With HSE06, we obtain for PbHfO3 (space group C2/m) a calculated smallest direct gap of 3.853 eV. As measured, PbHfO3 (perovskite, Pbam) has a band gap of 3.4 eV (optical measurement).